Formula & Space group & Case & Theory & Remark & Result & expt. \\
\hline
AlMo2N6Zr3 & P3m1 & -3% axial strain in the [0001] direction & r2SCAN+SOC & - & density of states within about 0.4 eV of the Fermi energy 0.363 states/eV per atom & - \\
SSeW & P-6m2 & - & rev-vdW-DF2 & - & calculated minimum direct band gap 1.010 eV & SSeW (alloy, P63/mmc): optical gap 1.77 eV (1 layer, micro-photoluminescence peak) \\
AlCMn3 & Pm-3m & in the ferromagnetic phase & DFT (PBE) & - & heat of formation -0.21 eV atom⁻¹ & - \\
Ge3Si2Sn & Cc & - & GFN1-xTB (tight binding) & - & wavenumber of the lowest-lying optical phonon at the Brillouin zone centre (negative if imaginary) 43.12 1/cm & - \\
Ba2HfO9SrTi2 & Cmmm & - & vdW-DF & - & volume per atom 13.8 Å³ per atom & - \\
2H-CuGaO2 & P63/mmc & +2% biaxial strain in the (0001) plane, other dimensions held & DFT (PBE) & doubtful & static dielectric constant ε_0 11.3 & - \\
tellurium-I & - & +3.6% axial strain in the [0001] direction & PBE+D3(BJ) & without LO-TO splitting & top zone-centre optical mode 122 1/cm & unstrained Te (P3121): highest zone-centre phonon 141.2 cm⁻¹ (powder, Raman) \\
Li4Nb3Mn3Te2O16 & Cm & +2.4% uniaxial strain along [010] & DFT (PBE) & not the ground state & hole conductivity effective mass (directional harmonic mean) 7.723 m_0; largest single-site spin moment (m_max) 3.998 μ_B; E_strain 3.198 meV atom⁻¹; uniaxial stress (tension positive) 3.336 GPa & - \\
WTeO6 & R-3 & - & HSE06@PBE & - & calculated bandgap 3.07 eV & - \\
I2Li4PbSe2 & P4/mmm & - & DFT (PBE) & - & length of lattice vector a 4.709 angstrom; lattice constant c 11.49 angstrom; crystallographic density D_x 4.215 g/cm^3; avg. NN distance r_NN 2.700 angstrom; min. I–1NN distance 3.054 angstrom; longest I–neighbour distance in the first coordination sphere 3.330 angstrom & - \\
tantalum(V) oxide & Pmmn & P = 6 GPa & DFT (PBE) & - & calculated bandgap 2.22 eV & Ta2O5 (phase not stated) at ambient pressure: band gap 4.0 eV \\
GaIn2P2Sb & P3m1 & - & DFT (PBEsol) & - & stiffness matrix element C44 27.30 GPa; VRH Poisson's ratio 0.279; empirically estimated Vickers hardness 4.779 GPa; polycrystalline longitudinal sound velocity 4.512 km/s; speed of sound (shear waves, polycrystal) 2.499 km/s; Debye temperature Θ_D from the average sound velocity 278.4 K & - \\